First-principles data

InSH (space group Pm) by HSE06+D3 => theoretical smallest direct gap 2.621 eV
C$_4$H$_4$S$_2$ (space group P2$_1$) by HSE06+D3 => density 1.277 g/cm³, mean distance to the nearest neighbour 1.254 Å, lattice constant a 4.314 Å, lattice constant b 8.768 Å, lattice constant c 8.186 Å, β of the conventional cell 102.5 °
C$_3$H$_{12}$GaN (space group R3m), at a pressure of 6 GPa by HSEsol => theoretical smallest direct gap 6.698 eV
Ru$_2$RhCo$_4$Ni (space group P4/mmm) by HSE06 => magnetic moment 1.6 μB per atom
strontium scandate (space group Ama2) by SCAN (remark: doubtful: it includes the strain energy of another functional's geometry) => formation energy -3.5 eV per atom
BaLi4Bi2 (space group R-3m) by PET-OMat-S (machine-learned potential) => lowest optical phonon at the zone centre (negative if imaginary) 44.55 cm⁻¹
CdSb$_2$ (space group P$\bar{3}$m1) by PBEsol => transverse speed of sound in a polycrystal 1.674 km/s, elastic Debye temperature 185.9 K
V$_2$OH$_2$F$_2$ (space group C2/c), [010]–[001] shear strain: +1.2% by PBEsol => largest spin moment on one atom 1.484 μB, energy relative to the unstrained cell 0.277 meV/atom, shear stress 0.692 GPa
Rb$_2$ZnSnTe$_4$ (space group I$\bar{4}$2m), -0.5% axial strain in the [001] direction by GLLB-SC => electron effective mass 0.37 electron masses
manganese selenide (space group P$\bar{3}$m1), ε$_{biax}$ = -1% in the (0001) plane by r2SCAN => largest spin moment on one atom 4.160 μB
Co$_{15}$AgSn$_4$ (space group P4/mmm) by PET-OMat-S (machine-learned potential) (remark: without LO-TO splitting) => highest zone-center phonon 243 cm⁻¹
B2 CoGa (space group Pm-3m), +0.75% biaxial strain in the (111) plane by HSE06 => volume 12 Å³ per atom; vs measured: unstrained CoGa (Pm-3m): volume 11.98 Å³/atom (diffraction)
PdSeBr (space group C2/m), keeping the PdSBr lattice by r²SCAN+rVV10 => theoretical band gap 0.7 eV
Rh$_7$Ni$_5$ (space group Pmm2) by r2SCAN => magnetic moment 0.7 μB per atom
ZrTi$_2$Ta$_6$ (space group C2/m) by r2SCAN => bulk modulus 162 GPa
MgSc3Se (space group Cmmm) by PBEsol => formation energy -0.5 eV per atom
YPS (space group Pnma) by PBEsol => formation energy -1.7 eV per atom
Au$_6$GeSO$_8$ (space group I4$_1$/amd), keeping the Ag$_6$GeSO$_8$ lattice by r2SCAN => mean distance to the nearest neighbour 1.884 Å, mean distance from the Au site to its first shell of neighbours 2.399 Å
diplatinum silicide (space group P$\bar{6}$2m), [0001]–[1$\bar{1}$00] shear strain: +2.25% by PBEsol => density of states within about 0.2 eV of the Fermi level 0.203 states/eV per atom, energy relative to the unstrained cell 2.283 meV/atom, shear stress 2.261 GPa
In$_7$AlSb$_8$ (space group Amm2) by PET-MAD-S 1.6 (machine-learned potential) => formation energy -0.2 eV per atom
Sr2LuNbO6 (space group C2/m) by revTPSS => theoretical band gap 3.2 eV
Mo$_2$WRu$_4$Co (space group C2/m) by PET-OMat-S (machine-learned potential) => shear modulus (Hill average) 124.2 GPa, Young's modulus (Hill average) 323.1 GPa, Poisson's ratio (Hill average) 0.301, longitudinal speed of sound in a polycrystal 5.964 km/s, transverse speed of sound in a polycrystal 3.182 km/s, elastic Debye temperature 437.0 K
Au$_2$ZnSiS$_4$ (space group Pc) by N12 => theoretical band gap 2.0 eV
CmS2 (space group P21/m) by LDA => largest spin moment on one atom 6.505 μB
EuCu (space group P63/mmc) by HSEsol => theoretical band gap 0.0 eV
Ti$_2$MoN$_3$ (space group Immm) by r2SCAN => longest distance from N to its first shell of neighbours 2.201 Å
ZrIr (space group Pmma) by r2SCAN (remark: doubtful: two programs disagree under PBEsol) => reflectance at 589 nm 54.86 %, refractive index at 589 nm 3.313, extinction coefficient at 589 nm 3.280
Ag2CdGeS3Se (space group Cm) by HSE06 => theoretical band gap 1.4 eV
platinum sesquisulfide (space group R$\bar{3}$m) by r²SCAN+D3(BJ) => lattice constant a 3.571 Å, lattice constant c 48.52 Å, density 9.042 g/cm³, mean distance to the nearest neighbour 2.357 Å, shortest distance from S to its first shell of neighbours 2.306 Å, longest distance from S to its first shell of neighbours 2.394 Å
TiVO$_3$ (space group Pm$\bar{3}$m) by PBEsol+U (remark: not the ground state) => density of states within about 0.2 eV of the Fermi level 0.235 states/eV per atom, spin polarisation near the Fermi level 99.27 %, largest spin moment on one atom 1.623 μB
CsAgC$_2$ (space group P4$_2$/mmc) by HSE12s => theoretical smallest direct gap 3.567 eV, median energy of the optical transitions 8.223 eV
BaZnAsF (space group P4/nmm) by HSE06 => theoretical smallest direct gap 1.073 eV